Computed values

Formula	Space group	System	Theory	Remark	Result	measured
VTiCN	R3m	-	DFT (PBE)	-	density of states within about 0.2 eV of the Fermi energy 0.400 states/eV per atom; mean Fermi speed 4.489 10⁵ m/s	-
AlN	Fm-3m	+2% uniaxial strain along [111], other dimensions held	PBEsol+D3	-	calculated lowest direct bandgap 5.423 eV	AlN (F-43m): smallest direct gap 5.93 eV (film, spectroscopic ellipsometry)
scandium aluminate (ScAlO3)	C2/m, no. 12	(001)-plane biaxial strain: -1.5%	r2SCAN meta-GGA	-	calculated lowest direct bandgap 4.608 eV	-
Y4As2S3	P-6m2, no. 187	-	DFT-LDA	-	atomic volume 24.0 Å³ per atom	-
ordered MnS0.5Te0.5	Pm, no. 6	-	r²SCAN+rVV10	doubtful: it includes the strain energy of another functional's geometry	enthalpy of formation -0.74 eV/atom	-
CrB-type yttrium monosilicide	-	-	PET-OMat-S (machine-learned potential)	-	atomic volume 21.7 Å³ per atom	-
ordered Sn0.5Ge0.5O2	Cmmm, no. 65	uniaxial strain ε = -1.2% along [010]	DFT (PBEsol)	-	largest Ge–ligand distance in the first coordination shell 1.941 Å; average lateral strain 0.121 %	-
ordered AlSe0.75S0.25	P3m1, no. 156	(0001)-plane biaxial strain: -1.5%	PBE+D3(BJ)	-	atomic volume 23.2 Å³ per atom	-
LaV5O12	R-3m, no. 166	-	PBE+U	-	net magnetic moment μ 0.22 μ_B/atom	-
GeSb2S4	-	sheet, on the lattice of GeSb2Se4	DFT-LDA	doubtful	electron work function 6.39 eV	-
platinum silicide (PtSi)	F-43m, no. 216	-	DFT (PBEsol)	-	density ρ 9.555 g/cc; average distance from each atom to its closest neighbor 2.327 Å; cell parameter a 5.373 Å; smallest separation between any platinum atom and another atom 2.327 Å	PtSi (orthorhombic, Pnma): density 12.4 g/cm³ (298 K)
Mg2TiGeO6	R3, no. 146	(0001)-plane biaxial strain: -3%	HSE06 hybrid DFT	-	calculated band-gap energy 5.27 eV	-
WHfO4	Cmmm, no. 65	pressurized to 8 GPa	DFT (PBE)	-	atomic volume 11.8 Å³ per atom	-
ordered Mg0.75Zn0.25O	Imm2, no. 44	uniaxial strain ε = -2% along [100]	rSCAN	-	direction-averaged hole mass mh (harmonic mean) 2.064 m_0	-
Y2ZrNb	Pmm2, no. 25	-	PET-MAD-S 1.6 (machine-learned potential)	doubtful: it relaxed to a cell whose proportions differ from the given one's by over 8%	enthalpy of formation 0.26 eV/atom	-
Al2AsBi	R3m, no. 160	-	PBE+D3(BJ)	-	atomic volume 27.0 Å³ per atom	-